When La3 O6 Sc1 (Ia-3) (nonmagnetic calculation) is calculated with r2SCAN, the incompressibility is 124 GPa.
When ordered CdSe0.5S0.5 (P-4m2) is calculated with r²SCAN+rVV10, the incompressibility is 58 GPa.
We ran r2SCAN on Ag1 Cu4 Pr1 (F-43m) and found that its incompressibility is 109 GPa.
When Ca4 Cu1 Pd3 (Pmm2) is calculated with r2SCAN, the incompressibility is 50 GPa.
We ran r2SCAN on Al3 Ta1 (Pm-3m) and found that its incompressibility is 137 GPa.
When Sc5 Se3 (Pnma) is calculated with r²SCAN+rVV10, the incompressibility is 83 GPa.
We ran r2SCAN on N10 Sc5 Zr4 (P-1) and found that its incompressibility is 209 GPa.
When B2 Co1 Cu2 O6 (P21/c) is calculated with r²SCAN+U, the incompressibility is 112 GPa.
When RaPtSi3 (I4mm) is calculated with r2SCAN, the incompressibility is 71 GPa.
We ran r²SCAN+U on K2 O8 V3 (P-1) and found that its incompressibility is 37 GPa.
When K2P2S6 (Immm) is calculated with r²SCAN+rVV10, the incompressibility is 17 GPa.
We ran r2SCAN on Ag1 As1 O3 (C2/c) and found that its incompressibility is 49 GPa.
When Ag1 Bi1 O2 (P21/m) is calculated with r2SCAN, the incompressibility is 45 GPa.
We ran r²SCAN+rVV10 on Au1 Bi2 La1 (P4/nmm) and found that its incompressibility is 66 GPa.
When Co2 K1 Se3 (P21/m) is calculated with r2SCAN, the incompressibility is 32 GPa.
We ran r2SCAN on Rh2 Sb1 Sn1 (Pmc21) and found that its incompressibility is 145 GPa.
We ran r²SCAN+rVV10 on gray tin (Sn) and found that its incompressibility is 45 GPa. As measured, Sn (Fd-3m) has a bulk modulus of 43 GPa (diamond cubic (alpha)).
When CaTi2SnO6 (Amm2) is calculated with r2SCAN, the incompressibility is 95 GPa.
When Dy1 Mn6 Sn6 (P6/mmm) is calculated with r2SCAN, the incompressibility is 65 GPa.
We ran r2SCAN on Au2 Bi1 Cd1 (P4/mmm) and found that its incompressibility is 88 GPa.
When Ca3Al2As4 (C2/c) is calculated with r2SCAN, the incompressibility is 55 GPa.
We ran r2SCAN on fcc Re and found that its incompressibility is 388 GPa. Experimentally, Re (hcp, P63/mmc) has a bulk modulus of 372 GPa (earlier compression experiment).
When Ba3SiO5 (I4/mcm) is calculated with r²SCAN+rVV10, the incompressibility is 88 GPa.
When Al2 La3 Mg1 (P4/mmm) is calculated with r2SCAN, the incompressibility is 44 GPa.
We ran r2SCAN on Hf1 Ti2 (P6/mmm) and found that its incompressibility is 105 GPa.
When Mg1 O7 S2 (P212121) is calculated with r2SCAN, the incompressibility is 45 GPa.
When Ag3 As7 Sn1 (P21/m) is calculated with r2SCAN, the incompressibility is 60 GPa.
We ran r²SCAN+rVV10 on Cd1 Ge1 Li2 (Fm-3m) and found that its incompressibility is 47 GPa.
We ran r2SCAN on P2 S8 Zn3 (P-4n2) and found that its incompressibility is 41 GPa.
We ran r2SCAN on Ag2 Be1 Se4 Sn1 (I-42m) and found that its incompressibility is 56 GPa.
When Hf4 N4 Ta1 (I4/m) is calculated with PBEsol, the incompressibility is 264 GPa.
When Co11 Ga24 Rh1 (I4/mmm) is calculated with r2SCAN, the incompressibility is 133 GPa.